| Crystal | Symmetry | Theory | Remark | Highest zone-center phonon [cm-1] | expt. |
|---|---|---|---|---|---|
| dehydroxylated pyrophyllite (Al2Si4O11) | P-1 | r2SCAN+rVV10 | without LO-TO splitting | 1136 | - |
| Cu3TeS3Cl | R3m, No. 160 | r2SCAN | without LO-TO splitting | 353 | highest zone-centre phonon 359 cm⁻¹ (powder, Raman) |
| NiV2O6·4H2O | C2/c, No. 15 | r2SCAN+U | has imaginary modes; without LO-TO splitting | 3632 | - |
| NaSr3NbO6 | R-3c, No. 167 | r2SCAN | without LO-TO splitting | 703 | - |